{"compound": "F3O3Sb2", "space_group": "Amm2", "method": "r²SCAN+rVV10", "V/N [A^3/atom]": 17.6}
{"compound": "CuCrS2", "space_group": "P3m1", "method": "r²SCAN+rVV10", "V/N [A^3/atom]": 16.2, "lab value": "CuCrS2 (R3m): volume 16.20 Å³/atom (4 K, diffraction)"}
{"compound": "SrNb2O6", "space_group": "P21/c", "method": "r²SCANh", "V/N [A^3/atom]": 13.2, "lab value": "volume 13.18 Å³/atom (diffraction)"}
{"compound": "Ga2LaO6Y", "space_group": "R3", "method": "DFT (r2SCAN)", "V/N [A^3/atom]": 11.5}